Crystal & Symmetry & System & Method & Calculated band gap [eV] & lab value \\
\hline
intermetallic CaYRhGa & #38 & - & DFT-HSE06 & 0.0 & - \\
intermetallic YSc2Cu & - & (110)-oriented slab, about 8 Å thick (on the ordered crystal's own axes), with Li for the outermost Sc & DFT-PBEsol & 0.0 & - \\
Mg4PdAu2 & R-3m & (0001) surface, 14.6 Å film & DFT-HSE06 & 0.0 & - \\
intermetallic Mg5Pt2 & #15 & - & HISS & 0.0 & - \\
La3Ni4Si2 & C2/m & (010) surface, 6.0 Å film & DFT-HSE06 & 0.0 & - \\
V7Ru5 & Cmmm & (010) surface, 6.3 Å film & HISS & 0.0 & - \\
Ti2Ni & Cmcm & - & DFT-HSE06 & 0.0 & - \\
Na2LiPSe4 & #82 & - & AM05 & 1.7 & - \\
(100)-oriented Sc3CAs surface & #63 & 3.5 Å film & DFT-r2SCAN & 0.0 & - \\
YCuC (yttrium copper carbide) & #131 & - & DFT-HSE06 & 0.0 & - \\
Sn3Se4 (tin selenide) & #12 & (001) surface plane, 6.2 Å film & vdW-DF2 & 0.6 & - \\
HfMoGe (hafnium molybdenum germanide) & #62 & - & DFT-HSE06 & 0.0 & - \\
(110)-oriented intermetallic Sc3Hf4Zr4 surface & #71 & 7.7 Å film & r²SCAN+SOC & 0.0 & - \\
BaSr2Zn & P4/mmm & (110) surface, 8.4 Å film & DFT-r2SCAN & 0.0 & - \\
(11-20)-oriented Sc2AsTe surface & #194 & 9.8 Å film & DFT (LDA) & 0.0 & - \\
(100)-oriented intermetallic Fe7Ni3 surface & #12 & 12.6 Å film & DFT-r2SCAN & 0.0 & - \\
RuCo2CuAl4 & I4/mmm & - & PBEsol+SOC & 0.0 & - \\
(100)-oriented intermetallic NbRh2Zn surface & #139 & 8.1 Å film & DFT-HSE06 & 0.0 & - \\
LiBSe2 & #122 & - & DFT-PBEsol & 1.8 & - \\
intermetallic Ti3Ir & #225 & - & rev-vdW-DF2 & 0.0 & Ti3Ir (Pm-3n): band gap 0 eV (a metal, no gap) \\
(100)-oriented intermetallic ZrTaRu surface & #107 & 11.1 Å film & DFT-HSE06 & 0.0 & - \\
intermetallic CaMg2Cu2 & #12 & - & DFT-PBEsol & 0.0 & - \\
intermetallic Zr3Co2PtAl3 & #189 & - & DFT-r2SCAN & 0.0 & - \\
thortveitite (Sc2Si2O7) & #12 & - & GW (G0W0 from PBE) & 7.3 & - \\